monoclinic Ag1 La3 O6 in P2/m; HSEsol; volume 15.0 Å³ per atom
rhombohedral Hf1 O3 Sn1 in R-3; r2SCAN; volume 18.0 Å³ per atom
triclinic As16 Ge7 In1 Tl1 Zn7 in P1; HSE06; volume 23.5 Å³ per atom
orthorhombic Ge1 Sr4 Te2 in Pnma; r2SCAN+rVV10; volume 36.5 Å³ per atom
tetragonal Ir3 Mn2 Ru1 in P4/mmm; r2SCAN; volume 13.7 Å³ per atom
cubic O6 Rb1 W2 in Fd-3m; r2SCAN; volume 15.2 Å³ per atom
tetragonal Au3 Sb4 Sm2 Y1 in I-42d; r2SCAN; volume 24.8 Å³ per atom
monoclinic Mg1 N2 W1 in P2_1/m; r2SCAN; volume 10.0 Å³ per atom
monoclinic F6 Li1 Na1 Rb1 Tl1 in P2_1; r2SCAN; volume 15.4 Å³ per atom
cubic Hf3 Mo1 N6 in Ia-3; r2SCAN; volume 12.2 Å³ per atom
GeSiO4 in C2/c; HSEsol; volume 12.1 Å³ per atom
orthorhombic Mg8 O32 S7 Te1 in Cmm2; PBEsol; volume 11.4 Å³ per atom
WO3 in P-3m1; r2SCAN; volume 14.3 Å³ per atom [experiment: WO3 (P21/c): volume = 13.24 Å³/atom (diffraction)]
orthorhombic C4 Ge1 Si3 in Pmn2_1; HSE06+D3; volume 10.4 Å³ per atom
tetragonal Au2 Ba1 O4 in I4_1/a; r2SCAN; volume 15.4 Å³ per atom [experiment: volume = 15.14 Å³/atom (diffraction)]
orthorhombic Ge1 Ru1 Ti1 in Pnma; r2SCAN; volume 15.2 Å³ per atom